TaAlS$_4$ in P2/m
functional: r²SCAN+D3(BJ)
lattice parameter a: 6.020 Å
unit-cell parameter b: 3.426 Å
lattice constant c: 6.219 Å
calculated density: 4.606 g/cc
average nearest-neighbor distance: 2.408 Å
S–neighbour distance averaged over the 3 closest atoms: 2.430 Å

Sr$_3$Li$_4$Si$_2$N$_6$ in C2/m, neutral copper in an interstitial position (Cu$_{\mathrm{i}}$), 45-atom cell, from the pure elements
functional: WC
remark: doubtful: it includes the strain energy of another functional's geometry
defect formation enthalpy ΔH$_f$: 4.18 eV

zircon-type VScO$_4$ in I4$_1$/amd, lead incorporated on the scandium sublattice (Pb$_{\mathrm{Sc}}$), 12.5% Pb
functional: HSE
calculated largest eigenvalue gap in the neighborhood of the Fermi level: 1.691 eV
calculated energy gap between occupied and unoccupied states: 1.025 eV
total spin magnetic moment of the cell: 1 Bohr magnetons
highest spin magnetic moment among all atomic sites: 0.256 Bohr magnetons
measured: undoped VScO4 (I41/amd): optical gap 3.49 eV (77 K, lowest band of the luminescence excitation spectrum)

BiCaO$_3$ in R-3
functional: MACE-MPA-0 (machine-learned potential)
formation energy from the elements: -1.98 eV/atom